compound & space group & case & method & remark & result & experiment \\
\hline
MoSrO4 & C2/c & on the lattice of HgMoO4 & PBEsol & doubtful: two programs disagree under PBEsol & frequency of the lowest Γ-point optical mode (negative values denote imaginary frequencies) 36.17 cm-1 & - \\
Sn2In3 & P-3m1 & - & r²SCAN & - & frequency of the lowest Γ-point optical mode (negative values denote imaginary frequencies) 40.97 cm-1 & - \\
Al4AsSb3 & P-4m2 & +2% uniaxial strain along [100] & r²SCAN & - & frequency of the lowest Γ-point optical mode (negative values denote imaginary frequencies) 63.90 cm-1; κl,avg (300 K) 39.34 W/(m·K); 300 K lattice thermal conductivity (LTC) transverse to the c axis 43.32 W/(m·K); κL along the c axis at 300 K 31.37 W/(m·K); average lattice thermal conductivity of the isotopically pure crystal at 300 K 40.77 W/(m·K) & - \\
MgTe & Pmmn & - & PBEsol & - & frequency of the lowest Γ-point optical mode (negative values denote imaginary frequencies) 26.27 cm-1 & - \\
SnCu4Ca & F-43m & - & PBEsol & - & frequency of the lowest Γ-point optical mode (negative values denote imaginary frequencies) 100.8 cm-1 & - \\
wurtzite GaP & P63mc & +1% biaxial strain in the (11-20) plane & r²SCAN & - & frequency of the lowest Γ-point optical mode (negative values denote imaginary frequencies) 83.22 cm-1; mean electronic dielectric constant ε∞ 9.271; n∞ (orientational average) 3.045 & unstrained GaP (F-43m): refractive index 3.02; unstrained GaP (zincblende, F-43m): electronic permittivity 9.11 (300 K, derived from refractive index data) \\
Pt8Zr & I4/mmm & - & PET-OMat-S (machine-learned potential) & - & frequency of the lowest Γ-point optical mode (negative values denote imaginary frequencies) 90.40 cm-1 & - \\
Y2In2Se5S & Cm & - & PET-OMAD-S+D3(BJ) (machine-learned potential) & - & frequency of the lowest Γ-point optical mode (negative values denote imaginary frequencies) 29.66 cm-1 & - \\
Sn3TeSe5 & R3 & on the lattice of Pt3TeSe5 & r2SCAN+D3(BJ) & - & frequency of the lowest Γ-point optical mode (negative values denote imaginary frequencies) 69.94 cm-1 & - \\
Pd5Ga & P-62m & - & PET-MAD-S 1.6 (machine-learned potential) & - & frequency of the lowest Γ-point optical mode (negative values denote imaginary frequencies) 74.56 cm-1 & - \\
Al2In4AsSb5 & P3m1 & -2% biaxial strain in the (0001) plane & r²SCAN & - & frequency of the lowest Γ-point optical mode (negative values denote imaginary frequencies) 25.07 cm-1 & - \\
Cs2O8IBr & I-4m2 & +1.5% biaxial strain in the (001) plane & PBEsol & - & frequency of the lowest Γ-point optical mode (negative values denote imaginary frequencies) -40.04 cm-1; mean electronic dielectric constant ε∞ 2.572; n∞ (orientational average) 1.604; ne − no -0.004 & - \\
1T-TaTe2 & P-3m1 & - & r2SCAN+D3(BJ) & - & frequency of the lowest Γ-point optical mode (negative values denote imaginary frequencies) 116.1 cm-1 & - \\
SnIn2MgAs4 & I-42m & at 0.5 GPa & HSE06 & - & frequency of the lowest Γ-point optical mode (negative values denote imaginary frequencies) 61.20 cm-1 & - \\
PdPtNi2V2 & Pmm2 & -1.5% biaxial strain in the (100) plane, other dimensions held & PBEsol & - & frequency of the lowest Γ-point optical mode (negative values denote imaginary frequencies) 83.23 cm-1 & - \\
PbSnAu2Ag2O4 & C2 & -1% biaxial strain in the (001) plane & r²SCAN & - & frequency of the lowest Γ-point optical mode (negative values denote imaginary frequencies) 24.92 cm-1 & - \\
Ir4TiMg3 & P4/mmm & - & SevenNet-0 (machine-learned potential) & - & frequency of the lowest Γ-point optical mode (negative values denote imaginary frequencies) 58.27 cm-1 & - \\
Al3CuNi2 & P-3m1 & - & HSE12s & - & frequency of the lowest Γ-point optical mode (negative values denote imaginary frequencies) 123.8 cm-1 & - \\
TiYNO2 & I2_12_12_1 & - & r2SCAN+D3(BJ) & - & frequency of the lowest Γ-point optical mode (negative values denote imaginary frequencies) 57.45 cm-1; mean electronic dielectric constant ε∞ 7.162; n∞ (orientational average) 2.676 & - \\
ZnPd3 & Pm-3m & -0.75% biaxial strain in the (001) plane & r²SCAN & - & frequency of the lowest Γ-point optical mode (negative values denote imaginary frequencies) 132.0 cm-1 & - \\
Ta2VCN2 & Cm & - & PET-MAD-S 1.6 (machine-learned potential) & - & frequency of the lowest Γ-point optical mode (negative values denote imaginary frequencies) 144.6 cm-1 & - \\
Sn2YN3 & I4/mmm & - & PET-MAD-S 1.6 (machine-learned potential) & - & frequency of the lowest Γ-point optical mode (negative values denote imaginary frequencies) -180.7 cm-1 & - \\
Au3Sr2Ge & R-3m & - & HSE06 & - & frequency of the lowest Γ-point optical mode (negative values denote imaginary frequencies) 32.61 cm-1 & - \\
ZrVCN & R3m & - & r²SCAN & - & frequency of the lowest Γ-point optical mode (negative values denote imaginary frequencies) 159.1 cm-1 & - \\